First-principles data

compound	space group	case	functional	remark	theoretical electronic band gap [eV]	experiment
CsRbK2Pt2Te4	C2	-	HSE06	-	1.7	-
Hf2TaSe4Te2	C2/m	-	rVV10	-	0.0	-
Al2Cu	P21/m	-	PBEsol	-	0.0	Al2Cu (Al2Cu type, I4/mcm): band gap 0 eV (a metal, no gap)
BaGaSnH	P3m1	-	HISS+SOC	-	0.9	-
CoNi2Cu5	R3m	(11-20) facet, 5.0 Å thin film	r2SCAN	-	0.0	-
hexagonal BN	-	nanosheet, 2 ML	HSEsol	-	5.7	BN (hexagonal, P63/mmc): band gap 5.9 eV (monolayer, 298 K, approximate value)
InGa3Se3S	Pm	nanosheet, thickness 1 layer	GW (G0W0 from PBEsol)	-	3.4	-
Sr3Au2Ga4	C2/m	-	r2SCAN	-	0.0	-
In3PAs2	P-3m1	(10-10) surface, 10.2 Å film	HSE06	-	0.0	bulk In3PAs2 (alloy, F-43m): band gap 0.7 eV (0 K, transmission edge and photoluminescence)
L12 TiCo3	Pm-3m	(311) surface, 5.3 Å film	r²SCAN+rVV10	doubtful	0.0	-
MgCd3HgTe5	Cm	(0 1 0) facet, 4.6 Å thin film	HSE06	-	2.7	-
SrCaNb2O6	I-42m	(1 0 0) facet, 5.6 Å thin film	PBEsol	-	0.0	-
Ta2CSeS	P2/m	-	HSE06+D3(BJ)	-	0.0	-
Ca2Rh2SnSiN2	P21/m	-	HSE06	-	0.0	-
Cs2LiFeCl6	Fm-3m	(1 1 0) facet, 10.6 Å thin film	HSE12s	not the ground state	2.8	-
CdSiPAs	I212121	-	evGW0@PBEsol	-	1.7	-